DFT results

| formula | symmetry | method | remark | E_form [eV atom⁻¹] | lab value |
|---|---|---|---|---|---|
| MgHg₂F₆ | P-31m, No. 162 | r2SCAN meta-GGA | - | -2.27 | - |
| Sc₄PdCu₂Ga | R-3m, No. 166 | DFT (PBEsol) | - | -0.53 | - |
| YPd₂Sn₂ | I4/mmm, No. 139 | AM05 | doubtful: it includes the strain energy of another functional's geometry | -0.64 | - |
| HfCu₄Cd | F-43m, No. 216 | MACE-MPA-0 (machine-learned potential) | - | -0.12 | - |
| Pb₄CaTe₅ | R-3m, No. 166 | SevenNet-l3i5 (machine-learned potential) | - | -0.66 | - |
| Ba₃NbFe₂S₉ | P-3m1, No. 164 | HSE06 hybrid DFT | doubtful: it includes the strain energy of another functional's geometry | -1.25 | - |
| MgBeMn₂Te₄ | R3m, No. 160 | r2SCAN meta-GGA | not the ground state | -0.61 | - |
| HfCr₃N₂ | P4mm, No. 99 | r2SCAN meta-GGA | doubtful | -0.85 | - |
| CrCo₂Sn | Fm-3m, No. 225 | MACE-MPA-0 (machine-learned potential) | - | 0.05 | - |
| ScInTa₂O₈ | P2, No. 3 | vdW-DF | doubtful: it includes the strain energy of another functional's geometry | -3.05 | - |
| PbZn₇O₈ | P3m1, No. 156 | HSE06 hybrid DFT | doubtful: it includes the strain energy of another functional's geometry | -1.42 | - |
| MgZn₂S₂Se | I4mm, No. 107 | DFT (PBEsol) | - | -0.80 | - |
| KBaAs | P-62m, No. 189 | r2SCAN meta-GGA | - | -0.94 | - |
| Lu₅Cu₄Al | P4/mmm, No. 123 | OFR2 | doubtful: it includes the strain energy of another functional's geometry | -0.29 | - |
| Pb₂IrO₄ | I4/mmm, No. 139 | MACE-MPA-0 (machine-learned potential) | - | -0.96 | - |
| Au₃Sb | Pm-3m, No. 221 | r2SCAN meta-GGA | - | 0.11 | - |
| In₄GaScN₆ | P3, No. 143 | DFT-LDA | doubtful: it includes the strain energy of another functional's geometry | -0.53 | - |
| Rb₂Sc₂Sb₂S | I4/mmm, No. 139 | HSE06 hybrid DFT | doubtful: it includes the strain energy of another functional's geometry | -1.18 | - |
| Sr4Se3 | R-3m | DFT (PBEsol) | - | -1.74 | - |
| RuGa₂ | P4/mmm, No. 123 | r²SCAN-L | - | -0.31 | RuGa2 (Fddd): formation enthalpy -123 kJ/mol (powder, high-temperature direct synthesis calorimetry) |
| Hf4NbC5 | I4/m | RPA@r²SCAN | - | -0.99 | - |
| CdPb₄S₄Se | R3m, No. 160 | WC | doubtful: it includes the strain energy of another functional's geometry | -0.61 | - |
| Nb₂Cr₃ | I4/mmm, No. 139 | r2SCAN meta-GGA | - | 0.23 | - |
| Ni₄Mo₃WO₁₆ | C2, No. 5 | r2SCAN meta-GGA | - | -1.91 | - |